Task: estimate the TASK result for AlNi5Se2 (space group I4/mmm) (biaxial ε_∥ = +2.25%, (001) plane).
Answer: reflectance R at λ = 589 nm 56.12 %, refractive index n (λ = 589 nm) 2.611, extinction coefficient k at 589 nm 3.281, refractive index n (λ = 193 nm) 1.843 and extinction coefficient k at 193 nm 1.399

Task: estimate the MEAM (force field) result for Fe2Mn (space group Immm) (remark: not the ground state; without LO-TO splitting).
Answer: highest-frequency Γ mode without LO–TO splitting 225 cm^-1

Task: estimate the LDA (VWN) result for ReMoTe4 (space group P-6m2) (at 6 GPa).
Answer: density of states N(E) averaged over approximately E_F ± 0.2 eV 0.618 states/eV per atom

Q: What does optB88-vdW give for Mn2PbF6 (space group P-31m) (ferromagnetic)?
A: The ΔH_f is -2.59 eV atom⁻¹.

Q: What does HSE give for BaSrLa2N2O2 (space group R3m) (R3m order with 30% unlike pairs)?
A: The calculated band gap E_g is 0.89 eV.

Q: What does MACE-MPA-0 (machine-learned potential) give for Co3Ti3Si2Ge (space group P-6) (remark: without LO-TO splitting)?
A: The highest-frequency Γ mode without LO–TO splitting is 410 cm^-1.

Q: What does r²SCAN give for PdBaP (space group P63/mmc)?
A: The ΔH_f is -1.08 eV atom⁻¹.

As measured, Fe2Ca3O5Cl2 (I4/mmm) has a band gap of 2.08 eV (ellipsometry).
Task: estimate the SCAN result for Fe2Ca3O5Cl2 (space group I4/mmm).
Answer: calculated band gap E_g 0.00 eV

Task: estimate the MACE-MPA-0 (machine-learned potential) result for CuCoLa2Si4 (space group Amm2).
Answer: lowest optical phonon frequency at Γ (imaginary shown as negative) 66.82 cm^-1

Task: estimate the GGA-PBEsol result for ScU3Cu8Si8 (space group I4mm) (+4.5% biaxial strain in the (001) plane).
Answer: cell length a 5.842 Å, c-axis lattice parameter 18.20 Å, volumetric mass density 7.978 g cm⁻³, average distance from each atom to its closest neighbor 2.455 Å, shortest center-to-vertex distance in the Cu coordination polyhedron 2.249 Å and maximum distance from Cu to its first-shell neighbors 2.403 Å

Q: What does GGA-PBEsol give for SnRb2Sb2 (space group Ibam) (remark: doubtful)?
A: The average electronic part of the relative permittivity is 8.327 and the mean long-wavelength refractive index is 2.886.

Task: estimate the r2SCAN+D3(BJ) result for Ga7InSe7S (space group P3m1) (at 3 GPa).
Answer: calculated min. direct gap 1.383 eV

Measurements on MgSiP2 (I-42d) find a volume of 20.65 Å³/atom (diffraction).
Task: estimate the PET-OMat-S (machine-learned potential) result for chalcopyrite MgSiP2.
Answer: average volume per atom 21.2 A^3/atom

Task: estimate the MACE-MPA-0 (machine-learned potential) result for Cd2GeSe4 (space group I-42m).
Answer: G_VRH 11.63 GPa, Young's modulus E in the Hill approximation 30.22 GPa, elastic modulus C11 34.61 GPa, elastic modulus C12 15.73 GPa, elastic modulus C13 22.60 GPa and elastic modulus C33 37.04 GPa

Task: estimate the r²SCAN result for Zr15Ti (space group Pm-3m).
Answer: density of states N(E) averaged over approximately E_F ± 0.4 eV 1.828 states/eV per atom

Task: estimate the GGA-PBEsol result for AuPt5 (space group P-62m).
Answer: elastic modulus C33 358.9 GPa, elastic modulus C44 30.54 GPa, Poisson's ratio ν_H in the Hill approximation 0.409, longitudinal sound speed in the polycrystalline material 3.943 km/s, shear sound speed (polycrystalline) 1.547 km/s and θ_D^el 209.7 K